Simulation summary

According to LDA, Al₂CuAg₃ in P4mm has a DOS within ~0.2 eV of EF of 0.249 states/eV per atom.

According to r²SCAN+D3(BJ), Rh₂MgSi in Fm3̄m has a DOS within ~0.2 eV of EF of 0.287 states/eV per atom and an average band velocity magnitude at EF of 5.030 10⁵ m/s.

At the HSE06 level, the (110) Zn₂RhTi₃ surface in P4mm (4.4 Å thick) shows a DOS within ~0.2 eV of EF of 0.653 states/eV per atom.

At the GGA-PBEsol level, the (101) Al₅CuRu₄ surface in P4/m (11.0 Å thick) shows a DOS within ~0.2 eV of EF of 0.463 states/eV per atom.

According to GGA-PBEsol, the (101̄0) Al₃PdMg₃Ge₂ surface in P6̄2m (5.8 Å thick) has a DOS within ~0.2 eV of EF of 0.409 states/eV per atom.

At the r²SCAN+SOC level, Rb2NbBr2I4 in C2/m (remark: doubtful: a missing or small moment may come from starting with too little spin, or none) shows a DOS within ~0.2 eV of EF of 0.925 states/eV per atom.

According to HSE06, the (110) In₃PtSc₄ surface in P4/mmm (4.6 Å thick) (remark: doubtful) has a DOS within ~0.2 eV of EF of 0.414 states/eV per atom.

At the TM level, SnPdSe₄ in P2/m shows a DOS within ~0.2 eV of EF of 0.147 states/eV per atom.

According to GGA-PBEsol, the (110) CuFeHf₂ surface in Fm3̄m (6.7 Å thick) has a DOS within ~0.2 eV of EF of 0.777 states/eV per atom and a largest single-site spin moment (m_max) of 0.000 μB.

At the r²SCAN level, Sc3Au2CuZn3 in P-62m shows a DOS within ~0.2 eV of EF of 0.582 states/eV per atom.

At the LDA level, the (100) CuAgTeO surface in P4/nmm (5.6 Å thick) (remark: doubtful) shows a DOS within ~0.2 eV of EF of 0.692 states/eV per atom.

At the r²SCAN level, the (100) CaSr₆Ba₂ surface in C2/m (12.5 Å thick) (remark: doubtful) shows a DOS within ~0.2 eV of EF of 1.481 states/eV per atom.

At the r²SCAN level, the (101̄0) Bi₂ZnLa₆ surface in P6̄2m (7.5 Å thick) shows a DOS within ~0.2 eV of EF of 1.679 states/eV per atom.

At the v2-sregTM level, the (010) Sn₂Zn₂Sr surface in P2₁/m (9.0 Å thick) shows a DOS within ~0.2 eV of EF of 0.312 states/eV per atom.

Measurements on NdN (Fm-3m) find an ordered moment of 2.69 μB (for Nd, powder neutron diffraction). According to PBEsol+SOC, rocksalt NdN has a DOS within ~0.2 eV of EF of 3.007 states/eV per atom, a largest single-site spin moment (m_max) of 2.755 μB and a maximum absolute site-resolved orbital moment m_orb of 2.643 μB.

According to GGA-PBEsol, ZnCoIrZr in F4̄3m has a DOS within ~0.2 eV of EF of 0.313 states/eV per atom, an average band velocity magnitude at EF of 3.409 10⁵ m/s, a G_VRH of 67.07 GPa, an E_VRH of 180.9 GPa, a single-crystal elastic constant C11 of 252.5 GPa and a single-crystal elastic constant C12 of 173.2 GPa.